## La2IrAg (110) in Fm-3m
DFT-PBE results
workfunction: 2.84 eV

## 1T'-TaTe2
r²SCAN+rVV10 results
mass density: 9.04 g/cm³
formation energy with respect to competing phases: -41 meV per atom
atomization energy per atom: 4.88 eV/atom
DOS at E_F: 0.34 per eV per atom
observed: density 9.4 g/cm³

## Cu2ZnO4 in I41/amd
DFT (r2SCAN) results
calculated minimum direct band gap: 0.84 eV

## LiSbO2 in C2/c
hybrid DFT (HSE06) results
calculated minimum direct band gap: 3.00 eV

## TbCo2In in Pmma
DFT (r2SCAN) results
mass density: 8.95 g/cm³
formation energy with respect to competing phases: 15 meV per atom
DOS at E_F: 0.56 per eV per atom

## half-Heusler TiCoSb
hybrid DFT (HSE06) results
calculated VBM–CBM gap: 1.42 eV

## zabuyelite (Li2CO3)
DFT (r2SCAN) results
calculated minimum direct band gap: 5.97 eV
observed: optical gap 7.5 eV (roughly, between 7.1 and 7.6 eV by the onset's assumed shape, at 295 K, by reflection electron energy loss spectroscopy)

## GaAs, doped with 10^19.65 cm⁻³ Be, grown at 700 °C with anion share 0.5
r²SCAN results
log₁₀ of the free-hole density n_h in cm⁻³: 19.65
thermal ionisation energy of the acceptor: 0.0202 eV
chemical potential excess over saturation: -0.400 eV